Simulation summary

Task: estimate the PBEsol+SOC result for Fe2MnNZn in P4/mmm ((110) in-plane biaxial strain of +2%, no out-of-plane cell relaxation).
Answer: near-Fermi-level density of states (DOS, window half-width ≈ 0.2 eV) 1.000 states/eV per atom, max. atomic spin moment ms 3.040 μB and highest atom-resolved orbital moment mL in absolute value 0.072 μB

Q: What does LDA give for AlBi2O6Sc in R-3 (remark: doubtful: it includes the strain energy of another functional's geometry)?
A: The E_f is -2.4 eV atom⁻¹.

Task: estimate the r2SCAN result for IrMgScSn in F-43m.
Answer: E_f -0.6 eV atom⁻¹

Task: estimate the r2SCAN result for As2CsSb2Sr in Pm.
Answer: theoretical bandgap 0.0 eV

Task: estimate the PET-MAD-S 1.6 (machine-learned potential) result for ordered In0.25Ga0.5Al0.25Sb in I-4 (+2% strain applied along the [110] axis).
Answer: min. optical phonon freq. at Γ (imag. as negative) 53.10 cm-1

Task: estimate the r2SCAN result for In7Zn2 in P-31m (on the lattice of In7Pb2) (remark: doubtful).
Answer: near-Fermi-level density of states (DOS, window half-width ≈ 0.2 eV) 0.537 states/eV per atom

Q: What does CAM-B3LYP give for ordered In0.25Ga0.75N in P-43m (-1% strain applied along the [110] axis)?
A: The theoretical minimum direct band gap is 5.040 eV.
As measured, In0.25Ga0.75N (alloy, P63mc) has a band gap of 2.55 eV (film, 105 nm, 295 K, optical transmission).

Q: What does r2SCAN give for HfPtS8Sn2 in C2/m?
A: The atomic volume is 23 A^3/atom.

Q: What does GW (G0W0 from HSE06) give for ordered In0.5Ga0.25Al0.25P in Cm (ε_biax = -2.4% in the (100) plane)?
A: The theoretical bandgap is 1.8 eV.
As measured, unstrained In0.5Ga0.25Al0.25P (alloy, F-43m) has a band gap of 2.25 eV (disordered alloy, at direct-indirect crossover composition).

Q: What does r2SCAN+SOC give for La3Zn2 in I4/mmm?
A: The theoretical bandgap is 0.0 eV.

Q: What does MS-PBEl give for Ag3Hf2TiZr6 in Cmmm ((001) in-plane biaxial strain of +3%, no out-of-plane cell relaxation)?
A: The near-Fermi-level density of states (DOS, window half-width ≈ 0.4 eV) is 0.930 states/eV per atom.

Q: What does LDA give for RbScSbH in P3m1?
A: The atomic volume is 28 A^3/atom.